Calculated properties

Formula & Symmetry & Functional & Volume [Å³/atom] & lab value \\
\hline
V5Mn2Ru & P4/mmm & DFT-r2SCAN & 12.9 & - \\
LiV$_2$O$_4$ spinel & - & DFT-r2SCAN & 9.9 & volume 10.00 Å³/atom (295 K, diffraction) \\
ScHf4Ti2N8 & C2/m & DFT-r2SCAN & 11.5 & - \\
KAlTe$_2$ & I$\bar{4}$2d, No. 122 & DFT-r2SCAN & 36.4 & - \\
ZnHfTa$_2$O$_8$ & P$\bar{4}$2$_1$m, No. 113 & DFT-HSE06 & 11.8 & - \\
Hg$_2$Zr$_{12}$N$_{11}$ & P$\bar{3}$m1, No. 164 & DFT-r2SCAN & 13.2 & - \\
Sc3FeC4 & Immm & DFT-r2SCAN & 11.2 & volume 11.16 Å³/atom (293 K, diffraction) \\
CsNaSr2Ru6As6 & P4mm & r2SCAN+rVV10 & 21.4 & - \\